Task: estimate the LDA result for the (010) surface of Pt3Se4Te2 (space group C2/m) (3.9 Å film).
Answer: density of states N(E) averaged over approximately E_F ± 0.2 eV 0.240 states/eV per atom

Task: estimate the PBEsol+D3 result for the (001) facet of CdO (cadmium oxide) (space group No. 136) (5.4 Å slab) (remark: doubtful: it includes the strain energy of another functional's geometry).
Answer: surface formation energy 1.36 J/m^2
In the lab, CdO (Fm-3m) shows a mean surface energy of 0.5 J/m² (rough surface enthalpy from heat of dissolution of powder, heat of solution calorimetry).

Q: What does PET-OMAD-S (machine-learned potential) give for the (10-10) surface of WAs (space group P63mc) (5.2 Å film)?
A: The surface formation energy is 0.95 J/m^2.

Q: What does SevenNet-l3i5 (machine-learned potential) give for MgSiO3 (magnesium metasilicate) (space group No. 12)?
A: The V/N is 9.4 A^3/atom.
Experiment gives MgSiO3 (Pbca) a volume of 10.40 Å³/atom (diffraction).